Computed values

Ti2N2S (space group P-3m1) by DFT (PBEsol) -> density of states within about 0.2 eV of the Fermi level 0.059 states/eV per atom, shear modulus (Hill average) 85.61 GPa, Young's modulus (Hill average) 222.0 GPa, elastic constant C11 295.3 GPa, elastic constant C12 154.8 GPa, elastic constant C13 112.6 GPa
karelianite (V2O3), +2% biaxial strain in (11-20), no Poisson relaxation by mBEEF -> density of states within about 0.2 eV of the Fermi level 0.547 states/eV per atom, spin polarisation near the Fermi level 100 %, largest spin moment on one atom 1.966 μB; vs experimental value: unstrained V2O3 (R-3c): ordered moment = 1.2 μB (for V)
Heusler NbCo2Al, applied [001]–[110] shear of +4.5% by DFT (PBEsol) -> density of states within about 0.2 eV of the Fermi level 0.376 states/eV per atom, mean Fermi velocity 2.975 10⁵ m/s, spin polarisation near the Fermi level 45.25 %, largest spin moment on one atom 1.010 μB, energy relative to the unstrained cell 10.03 meV/atom, shear stress 5.551 GPa; vs experimental value: unstrained NbCo2Al (Fm-3m): ordered moment = 0.67 μB (for Co)
HfV4W (space group F-43m) by TM -> density of states within about 0.2 eV of the Fermi level 1.639 states/eV per atom
Ti3Se4Te2 (space group #156) by r²SCAN+rVV10 -> density of states within about 0.2 eV of the Fermi level 0.323 states/eV per atom
Mo4WRu3 (space group #139) by DFT (PBEsol) -> density of states within about 0.2 eV of the Fermi level 1.358 states/eV per atom
GdYIr3Ga (space group #160), P = 8 GPa by PBEsol+U -> density of states within about 0.2 eV of the Fermi level 0.536 states/eV per atom, spin polarisation near the Fermi level 2.55 %, largest spin moment on one atom 6.917 μB
WCo (space group #51) by hybrid DFT (HSE06) -> density of states within about 0.2 eV of the Fermi level 0.627 states/eV per atom, mean Fermi velocity 5.096 10⁵ m/s
MgSn2 (space group #155) by r²SCAN+rVV10 (remark: doubtful) -> density of states within about 0.2 eV of the Fermi level 0.452 states/eV per atom
Sr2Rh (space group Fm-3m) by DFT (r2SCAN) -> density of states within about 0.2 eV of the Fermi level 0.949 states/eV per atom, mean Fermi velocity 3.342 10⁵ m/s, shear modulus (Hill average) 12.62 GPa, Young's modulus (Hill average) 33.67 GPa, elastic constant C11 81.20 GPa, elastic constant C12 10.08 GPa
Hf2TaMoC4 (space group #139) by hybrid DFT (HSE06) -> density of states within about 0.2 eV of the Fermi level 0.246 states/eV per atom
Ca2CdNi2 (space group Immm) by vdW-DF-cx -> density of states within about 0.2 eV of the Fermi level 0.528 states/eV per atom
Sc4AlC2Sb (space group P-6m2) by r²SCAN+D3(BJ)-ATM+SOC -> density of states within about 0.2 eV of the Fermi level 0.327 states/eV per atom
ZrGaInAl (space group #47) by DFT (PBEsol) -> density of states within about 0.2 eV of the Fermi level 0.405 states/eV per atom, mean Fermi velocity 6.438 10⁵ m/s, shear modulus (Hill average) 47.27 GPa, Young's modulus (Hill average) 122.0 GPa, Drude plasma energy (mean over directions) 5.740 eV, resistivity times mean free path, ρλ (mean over directions) 12.27 10⁻¹⁶ Ω m²
RhIn2 (space group #123) by DFT (PBEsol) (remark: doubtful) -> density of states within about 0.2 eV of the Fermi level 0.485 states/eV per atom
YAu (space group #63) by HSEsol -> density of states within about 0.2 eV of the Fermi level 0.619 states/eV per atom, mean Fermi velocity 4.103 10⁵ m/s